First-principles data

When CdGaInSe4 (I-4) (ε_biax = -4.5% in the (110) plane) is calculated with PBE, the electron effective mass m* is 0.11 m_0. We ran PBEsol on chromium nitride (CrN) (I4/mmm) (ε_biax = -0.5% in the (001) plane) and found that its unit-cell edge length a is 2.870 Å, its lattice parameter c is 4.065 Å, its density is 6.548 g/cc, its mean nearest-neighbor separation is 2.029 Å, its shortest Cr–neighbor distance in the first coordination shell is 2.029 Å and its distance from Cr to its farthest first-shell neighbor is 2.033 Å. Measurements on unstrained CrN (fcc, Fm-3m) find a density of 6.12 g/cm³. We ran PBE+U on brownmillerite-type GaMnO5Sr2 and found that its unit-cell edge length a is 16.11 Å, its unit cell dimension b is 5.680 Å and its lattice parameter c is 5.483 Å. Experiment gives it a = 16.19, b = 5.513, c = 5.371 Å (diffraction, on the paper's own axes). We ran r2SCAN on FePtCoNi (Pmmm) (remark: doubtful: it includes the strain energy of another functional's geometry) and found that its enthalpy of formation is -0.2 eV atom⁻¹. We ran PBE on CSiZr4 (Imma) and found that its density of states within about 0.4 eV of the Fermi energy is 0.650 states/eV per atom. When Al2GaP3 (I-4m2) is calculated with LDA, the calculated energy gap is 1.5 eV. When AlNi2PTi2 (R3m) is calculated with PBE, the cell volume per atom is 15 Å³/atom. When rhombohedral GeSe (R3m) is calculated with PBEsol (remark: without LO-TO splitting), the top zone-centre optical mode is 126 cm-1. When GeSe (gamma, hexagonal layered, P63mc) is measured, the highest zone-centre phonon is 269 cm⁻¹ (Raman spectroscopy). We ran PBEsol on nickel(II) oxide (NiO) (P42/mmc) (constrained to the CuO lattice) and found that its mean nearest-neighbor separation is 1.930 Å and its ⟨dNN⟩ (Ni site, 4-fold coordination) is 1.930 Å. When CO6Si2 (C2) (ε_biax = -1% in the (001) plane) is calculated with PET-OMat-S (machine-learned potential), the cell volume per atom is 11 Å³/atom. We ran PBEsol on Ta7Co6 (R-3m) (+0.75% shear strain between [0001] and [11-20]) and found that its density of states within about 0.4 eV of the Fermi energy is 1.021 states/eV per atom, its strain energy is 0.213 meV/atom and its shear stress σs is 0.659 GPa. When MgScSe2I (I-4m2) is calculated with LDA, the calculated min. direct gap is 1.675 eV. When KRbSe3 (Cmc21) is calculated with MACE-MPA-0 (machine-learned potential), the softest optical mode frequency at q = 0 (negative if unstable) is 34.16 cm-1. When CuAu-ordered InGaSb2 (P-4m2) (+1% biaxial strain in the (001) plane, other dimensions held) is calculated with LDA, the mean nearest-neighbor separation is 2.691 Å, the shortest Ga–neighbor distance in the first coordination shell is 2.661 Å and the distance from Ga to its farthest first-shell neighbor is 2.661 Å. We ran GFN1-xTB (tight binding) on ordered W0.5Mo0.5S1.5Se0.5 (P3m1) (ε_biax = +2.4% in the (0001) plane) (remark: doubtful: it relaxed to a cell whose proportions differ from the given one's by over 8%) and found that its calculated min. direct gap is 1.320 eV. When a sheet of GeBi2Te4 (+2% uniaxial strain along a shortest lattice vector) is calculated with GLLB-SC, the calculated energy gap is 1.5 eV. We ran PBE on CSiZr2 (R-3m) and found that its cell volume per atom is 16 Å³/atom. We ran PBEsol on Hf2SnO6 (P-3m1) and found that its hole effective mass (harmonic mean over directions) is 0.969 m_0. When titanium monosilicide (TiSi) (Cmmm) ((001) biaxial strain, ε∥ = +3%, ε⊥ = 0) is calculated with PET-OMAD-S (machine-learned potential) (remark: without LO-TO splitting), the top zone-centre optical mode is 337 cm-1. When Hf3O8W (C222) is calculated with PBEsol, the softest optical mode frequency at q = 0 (negative if unstable) is 84.51 cm-1. When a 2D sheet of Bi2GeS2Te2 is calculated with LDA, the conduction band minimum below the vacuum level is 5.1 eV. When α-silicon nitride (ε_biax = -1% in the (0001) plane) is calculated with PBE (remark: doubtful), the hole effective mass (harmonic mean over directions) is 1.485 m_0. When Li4NbO4 (I4/m) (uniaxially strained by -1.5% along [100]) is calculated with PBEsol, the lattice parameter c is 3.279 Å, the density is 3.243 g/cc, the mean nearest-neighbor separation is 1.921 Å, the shortest Nb–neighbor distance in the first coordination shell is 1.933 Å, the distance from Nb to its farthest first-shell neighbor is 1.935 Å and the mean transverse strain ε_trans is 0.531 %. When a 2D sheet of HfI2Te2 is calculated with PBEsol, the enthalpy of formation is -0.8 eV atom⁻¹. When ordered Cd0.75Hg0.25S0.5Se0.5 (Pmm2) is calculated with PBEsol, the softest optical mode frequency at q = 0 (negative if unstable) is 26.32 cm-1. When Ge2InSbTe5 (P3m1) is calculated with rev-vdW-DF2, the density is 6.361 g/cc, the mean nearest-neighbor separation is 2.968 Å, the unit-cell edge length a is 4.271 Å, the lattice parameter c is 16.85 Å and the ⟨dNN⟩ (In site, 6-fold coordination) is 3.029 Å. Experimentally, Ge2InSbTe5 (trigonal, P-3m1) has a density of 6.4356 g/cm³ (X-ray density from lattice parameters). We ran MS2 on γ-copper(I) bromide and found that its energy relative to the Pa-3 phase is -21.24 meV/atom. We ran LDA on LiNi3Cu3Sn (Amm2) (-2.4% biaxial strain in the (100) plane) and found that its calculated energy gap is 0.0 eV. We ran PBE on ordered Ga0.5Al0.5P (P-4m2) and found that its elastic stiffness c33 is 125.7 GPa, its elastic stiffness c44 is 62.23 GPa, its VRH Poisson's ratio is 0.245, its Vickers hardness (empirical model) is 7.416 GPa, its isotropic aggregate VP is 6.784 km s⁻¹ and its transverse sound velocity vt of the polycrystalline aggregate is 3.945 km s⁻¹. When PbTe2Zn (P3m1) is calculated with rVV10, the density is 5.850 g/cc, the mean nearest-neighbor separation is 2.803 Å, the unit-cell edge length a is 4.421 Å, the lattice parameter c is 8.849 Å and the mean first-shell distance ⟨R⟩ for the Te site is 2.861 Å. When FeNiPdPt (Pmmm) is calculated with PET-OMat-S (machine-learned potential) (remark: without LO-TO splitting), the top zone-centre optical mode is 224 cm-1. We ran rev-vdW-DF2 on hexagonal GST and found that its unit-cell edge length a is 4.276 Å, its lattice parameter c is 17.12 Å, its density is 6.287 g/cc and its mean nearest-neighbor separation is 3.002 Å. In the lab, it shows a = 4.22, c = 17.17 Å (HCP) and a density of 6.35 g/cm³ (trigonal, single crystal, X-ray density).